Calculated properties

CoBr$_2$, ultrathin sheet
functional: HSE06
remark: not the ground state
largest local magnetic moment (spin contribution): 2.604 Bohr magnetons

Fe$_4$InAgO$_8$ [F$\bar{4}$3m, no. 216]
functional: LDA
remark: not the ground state; doubtful
largest local magnetic moment (spin contribution): 3.463 Bohr magnetons

CrNaO$_2$ [C2/m, no. 12], biaxial ε$_∥$ = -3%, (001) plane
functional: LDA
largest local magnetic moment (spin contribution): 2.799 Bohr magnetons

EuCaTi2O6 [P4/mmm], on the lattice of EuSrTi2O6
functional: PBEsol
largest local magnetic moment (spin contribution): 6.467 Bohr magnetons

matlockite-type NdOCl
functional: r2SCAN
largest local magnetic moment (spin contribution): 2.666 Bohr magnetons

Sn$_2$FeNaO$_6$ [C2/c, no. 15], biaxial ε$_∥$ = +0.8%, (001) plane
functional: LAK
remark: not the ground state
largest local magnetic moment (spin contribution): 4.161 Bohr magnetons

MnRuSr$_4$O$_8$ [Cmmm, no. 65]
functional: PBE+U
largest local magnetic moment (spin contribution): 3.810 Bohr magnetons

NiAs-type CrTe
functional: HSEsol
largest local magnetic moment (spin contribution): 3.936 Bohr magnetons
lab value: ordered moment = 2.45 μB (NiAs type, for Cr)

Co$_2$Te$_2$O$_9$ [Fdd2, no. 43]
functional: PBE+U
largest local magnetic moment (spin contribution): 0.890 Bohr magnetons

hexagonal Gd$_2$O$_3$ [P$\bar{3}$m1, no. 164]
functional: PBEsol
largest local magnetic moment (spin contribution): 6.759 Bohr magnetons

Ta$_2$FePb$_3$O$_9$ [Cm, no. 8]
functional: PBE+U
largest local magnetic moment (spin contribution): 3.750 Bohr magnetons

CrF$_3$ [R$\bar{3}$c, no. 167], at the lattice parameters of MoF$_3$
functional: PBE
largest local magnetic moment (spin contribution): 2.692 Bohr magnetons
lab value: unstrained CrF3 (rhombohedral VF3 type, R-3c): ordered moment = 3 μB (for Cr, neutron diffraction)

Ga$_2$NiS$_4$ [C2/m, no. 12], uniaxial strain ε = +1.5% along [010]
functional: B3LYP
largest local magnetic moment (spin contribution): 1.423 Bohr magnetons

NdLaSe6, sheet
functional: LDA
largest local magnetic moment (spin contribution): 3.343 Bohr magnetons

Mn$_5$SbO$_8$ [R$\bar{3}$m, no. 166]
functional: r2SCAN
largest local magnetic moment (spin contribution): 4.460 Bohr magnetons

FeBi$_3$O$_6$ [P31c, no. 159]
functional: r2SCAN
largest local magnetic moment (spin contribution): 3.910 Bohr magnetons

MnAs$_2$O$_6$ [P$\bar{3}$1m, no. 162]
functional: PBE0
largest local magnetic moment (spin contribution): 4.622 Bohr magnetons

Ni2SeTe [P-3m1], on the lattice of Cr2SeTe
functional: PBE
largest local magnetic moment (spin contribution): 0.616 Bohr magnetons

AlFe$_2$Mn [I4/mmm, no. 139], biaxial ε$_∥$ = +1%, (100) plane
functional: PBEsol
largest local magnetic moment (spin contribution): 2.191 Bohr magnetons
E$_{strain}$: 3.264 meV per atom
⟨σ$_∥$⟩ (tension positive): 4.774 GPa

Sn$_2$Cu$_2$CeLa [P$\bar{3}$m1, no. 164]
functional: PBE
largest local magnetic moment (spin contribution): 0.651 Bohr magnetons

Na4CuPdF8 [P-1], -1.2% biaxial strain in the (001) plane
functional: r²SCAN+D3(BJ)-ATM
largest local magnetic moment (spin contribution): 0.765 Bohr magnetons

GaV$_9$Ge$_2$ [Pmmm, no. 47]
functional: PBE
largest local magnetic moment (spin contribution): 0.200 Bohr magnetons

2H-MnBaO$_3$ [P6$_3$/mmc, no. 194], under biaxial strain of +2% in the (10$\bar{1}$0) plane, other dimensions fixed
functional: PBEsol
remark: not the ground state
largest local magnetic moment (spin contribution): 2.721 Bohr magnetons
E$_{strain}$: 7.385 meV per atom
⟨σ$_∥$⟩ (tension positive): 4.548 GPa
lab value: unstrained MnBaO3 (P63/mmc): ordered moment = 1.31 μB (for Mn, 1.7 K, neutron powder diffraction)

FeY$_3$As$_3$ [Cmce, no. 64]
functional: PBE
largest local magnetic moment (spin contribution): 1.960 Bohr magnetons

Co$_7$SrO$_9$ [P4/mmm, no. 123]
functional: PBE+U
largest local magnetic moment (spin contribution): 2.290 Bohr magnetons

RuKO$_4$ [I4$_1$/a, no. 88], biaxial ε$_∥$ = +4.5%, (110) plane
functional: PBEsol
largest local magnetic moment (spin contribution): 0.357 Bohr magnetons
⟨σ$_∥$⟩ (tension positive): 1.444 GPa
lab value: unstrained RuKO4 (I41/a): ordered moment = 0.57 μB (for Ru, 3.5 K, neutron powder diffraction)

Mo$_2$CrRbO$_8$ [P$\bar{3}$, no. 147]
functional: r2SCAN
largest local magnetic moment (spin contribution): 2.810 Bohr magnetons

SnNiRbO$_4$ [Pnma, no. 62]
functional: PBE+U
largest local magnetic moment (spin contribution): 2.040 Bohr magnetons

Ni$_2$CsO$_3$ [C2/m, no. 12]
functional: PBE+U
largest local magnetic moment (spin contribution): 1.750 Bohr magnetons

CoMgO$_2$ [Pmn2$_1$, no. 31], under biaxial strain of +2% in the (010) plane, other dimensions fixed
functional: PBE+U
largest local magnetic moment (spin contribution): 2.676 Bohr magnetons

MnKH$_3$ [Pm$\bar{3}$m, no. 221], in the ferromagnetic phase
functional: WC
largest local magnetic moment (spin contribution): 4.336 Bohr magnetons

SrFe2Ge2O7 [Cmcm]
functional: r2SCAN
largest local magnetic moment (spin contribution): 3.580 Bohr magnetons